| crystal | space group | system | theory | volume [Å³/atom] | measured |
|---|---|---|---|---|---|
| Ba₂CuFeO₆ | P4/mmm | - | r2SCAN | 12.3 | - |
| Rb2MnBr6 | Fm-3m | - | r2SCAN | 31.7 | - |
| orthorhombic NiGe | Pnma | no spin | r2SCAN | 13.3 | NiGe (Pnma): volume = 13.40 Å³/atom (diffraction) |
| HfFeCo | Imma | - | r2SCAN | 14.1 | - |